First-principles data

orthorhombic CdPbGeO4 (#26), -0.8% biaxial strain in the (100) plane | GGA-PBEsol | cell volume per atom 13.7 Å³ per atom
monoclinic InGa5Se5S (#8), at 3 GPa | HSE06+D3(BJ) | cell volume per atom 22.3 Å³ per atom
tetragonal cesium azide (#123) | r²SCAN | cell volume per atom 22.8 Å³ per atom
orthorhombic ScSbO4 (#65) | WC | cell volume per atom 11.8 Å³ per atom
InGa5As3Sb3 (P3m1), +1.6% biaxial strain in the (0001) plane | GGA-PBEsol | cell volume per atom 27.2 Å³ per atom
tetragonal ScAl4P5 (#82) | r²SCAN+SOC | cell volume per atom 21.6 Å³ per atom
trigonal RbKPtC2 (#156) | r²SCANh | cell volume per atom 25.0 Å³ per atom
monoclinic Pb3WO6 (#12) | GGA-PBEsol | cell volume per atom 15.2 Å³ per atom
orthorhombic LiTlBr2 (#63) | HSE | cell volume per atom 30.7 Å³ per atom
orthorhombic Hf3ZrN4 (#65) | HSE | cell volume per atom 11.6 Å³ per atom
cubic lithium oxide (#225), +0.5% uniaxial strain along [001] | rigid-ion Morse (force field) | cell volume per atom 8.2 Å³ per atom [experiment: unstrained Li2O (Fm-3m): volume = 8.26 Å³/atom (diffraction)]
tetragonal RhCo3Al4 (#123) | vdW-DF2 | cell volume per atom 12.9 Å³ per atom
KNaGe2H6 (Pm) | LDA | cell volume per atom 13.4 Å³ per atom
InGa6AlN8 (P-42m) | PET-OMAD-S (machine-learned potential) | cell volume per atom 11.7 Å³ per atom
monoclinic BaHBrCl (#6), at 4 GPa | SevenNet-l3i5 (machine-learned potential) | cell volume per atom 24.9 Å³ per atom
tetragonal Fe4Al3Si (#123) | PET-OMat-S (machine-learned potential) | cell volume per atom 11.5 Å³ per atom